Simulation summary

1. ZrIrP (F-43m): LDA Poisson's ratio ν$_{H}$ in the Hill approximation 0.347, longitudinal wave speed c$_{L}$ in a polycrystal 5.288 km/s, transverse sound velocity v$_{t}$ of the polycrystalline aggregate 2.558 km/s, Debye temperature from elastic constants 330.5 K
2. Sr$_{2}$Ga$_{3}$Al (Cm): GGA-PBEsol density of states N(E) averaged over approximately E$_{F}$ ± 0.2 eV 0.244 states/eV per atom, Voigt–Reuss–Hill shear modulus 36.71 GPa, Young's modulus E in the Hill approximation 87.72 GPa, intraband plasma frequency ω$_{p}$ (isotropic average) 2.750 eV, orientation-averaged ρλ product 41.24 10⁻¹⁶ Ω m², Poisson's ratio ν$_{H}$ in the Hill approximation 0.195
3. ZnTe (F-43m), +0.75% (111) biaxial strain: GGA-PBEsol lowest Γ-point phonon frequency excluding acoustic modes (imaginary reported as negative) 177.7 1/cm, mean κ$_{lat}$ (T = 300 K) 21.06 W m⁻¹ K⁻¹, lattice thermal conductivity perpendicular to the c axis at 300 K 20.86 W m⁻¹ K⁻¹, c-axis component of the lattice thermal conductivity tensor at 300 K 21.45 W m⁻¹ K⁻¹, directionally averaged lattice thermal conductivity at 300 K without isotope scattering 22.16 W m⁻¹ K⁻¹ [experiment: unstrained ZnTe (F-43m): thermal conductivity 18 W/(m K) (300 K); unstrained ZnTe (cubic, F-43m): thermal conductivity 0.18 W/(cm K) (300 K)]
4. Cs$_{2}$AgCl (P4/mmm): GGA-PBEsol heat of formation -0.9 eV atom⁻¹
5. MnCoRuSn (Pmmm): PBEsol+DMFT largest lasting magnetic moment of any d shell in the paramagnetic regime 3.588 μB, largest instantaneous d-shell moment m$_{inst}$ 3.744 μB
6. LaCu$_{2}$Si$_{3}$ (P6/mmm): SG4 density of states N(E) averaged over approximately E$_{F}$ ± 0.2 eV 0.297 states/eV per atom
7. ScRhCuSi (F-43m), in the unit cell of ScRhCuAl: optB88-vdW density of states N(E) averaged over approximately E$_{F}$ ± 0.2 eV 0.566 states/eV per atom, ⟨v$_{F}$⟩ 4.202 10⁵ m/s
8. Hf2Ru6C (Fm-3m): HSE calculated VBM–CBM gap 0.0 eV
9. Ga$_{2}$AlAs$_{3}$ (Pmm2): HSE (remark: doubtful: it includes the strain energy of another functional's geometry) heat of formation -0.5 eV atom⁻¹
10. ZnCd2SeTe2 (P3m1): GGA-PBEsol C$_{44}$ 14.16 GPa, Poisson's ratio ν$_{H}$ in the Hill approximation 0.349, longitudinal wave speed c$_{L}$ in a polycrystal 3.381 km/s, transverse sound velocity v$_{t}$ of the polycrystalline aggregate 1.626 km/s, Debye temperature from elastic constants 174.9 K
11. Co$_{2}$NiPt$_{3}$Cu$_{6}$ (C2/m): r²SCAN net spin moment 0.4 μB/atom
12. NbO2 (Pa-3): GGA-PBEsol density of states N(E) averaged over approximately E$_{F}$ ± 0.4 eV 0.809 states/eV per atom, ω$_{max}$(Γ) of the simulation cell 550.3 1/cm